r²SCAN gives TbMnC₂ (Amm2) a volume of 12.8 Å³ per atom.

r²SCAN predicts that LaAg₂ (Imma) has a volume of 24.4 Å³ per atom.

HSE06 gives CrNbVO6 (Pc) a volume of 10.5 Å³ per atom.

r²SCAN+rVV10 predicts that LiSr2Be2N3 (C2/c) has a volume of 13.4 Å³ per atom.

r²SCAN+D4 predicts that (ClO2)ClO4 (Cc) has a volume of 15.8 Å³ per atom.

r²SCAN gives silver(III) fluoride (C2/c) a volume of 14.4 Å³ per atom.

PBE predicts that TmCoNi3B4 (C2) (no spin) has a volume of 9.8 Å³ per atom.

PBE predicts that Cs5GdS4 (Pmmn) has a volume of 46.0 Å³ per atom.

r²SCAN+rVV10 gives Lu₃NCl₆ (C2/m) a volume of 23.5 Å³ per atom.

r²SCAN+rVV10 gives CsTc₃Te₃ (P6₃/m) a volume of 28.4 Å³ per atom.

r²SCAN+rVV10 gives HfNb6C (I4/mmm) a volume of 16.8 Å³ per atom.

r²SCAN predicts that cesium tetrachlorocobaltate(II) (Pnma) has a volume of 33.4 Å³ per atom.

r²SCAN+U predicts that Ba₄CrF₁₀ (I4) has a volume of 20.1 Å³ per atom.

r²SCAN gives cobalt blue (CoAl₂O₄) a volume of 9.5 Å³ per atom.

r²SCAN gives Na₂CaO₂ (P3̄m1) a volume of 13.6 Å³ per atom.

r²SCAN predicts that Lu₄Ag₄O₉ (Cm) has a volume of 14.7 Å³ per atom.

When MnTe (P63/mmc) is measured, the volume is 25.25 Å³/atom (diffraction). r²SCAN+rVV10 predicts that manganese(II) telluride (I4/mmm) has a volume of 27.5 Å³ per atom.

r²SCAN predicts that Mn₃Al₄Si₃N₁₀ (C2) has a volume of 10.5 Å³ per atom.

r²SCAN predicts that Sc₆CoBi₂ (P6̄2m) has a volume of 22.8 Å³ per atom.

Experiment gives Ba2Cu3O4Br2 (I4/mmm) a volume of 20.31 Å³/atom (diffraction). r²SCAN+rVV10 predicts that Ba₂Cu₃O₄Br₂ (I4/mmm) has a volume of 20.2 Å³ per atom.

r²SCAN gives Th₂Ni₂In (Cmmm) a volume of 22.1 Å³ per atom.

Experiment gives LiAuI4 (P21/c) a volume of 33.09 Å³/atom (diffraction). optB86b-vdW predicts that LiAuI₄ (Pc) has a volume of 33.9 Å³ per atom.

r²SCAN+rVV10 predicts that NaLuSi2O4(OH)4 (P21) has a volume of 9.2 Å³ per atom.

PBE predicts that Y₂Ta₂WSi₄ (P2₁/c) (spin-paired calculation) has a volume of 17.5 Å³ per atom.

r²SCAN+U gives LiCo₂F₅ (I4₁/amd) a volume of 13.0 Å³ per atom.

r²SCAN gives Rb₄Pb₂Ti₃O₇ (P1̄) a volume of 23.6 Å³ per atom.

r²SCAN gives RuIr2S4 (C2/m) a volume of 16.2 Å³ per atom.

r²SCAN+rVV10 predicts that ZnAl2Te4 (P21/m) has a volume of 31.1 Å³ per atom.

r²SCAN predicts that dilithium oxalate (P2₁/c) has a volume of 9.6 Å³ per atom.

r²SCAN+rVV10 predicts that NaTlSe₂ (I4̄2d) has a volume of 30.8 Å³ per atom.

r²SCAN gives K₂Co(CO₃)₂ (R3̄m) a volume of 12.0 Å³ per atom.

r²SCAN gives Be(BF4)2 (C2) a volume of 13.0 Å³ per atom.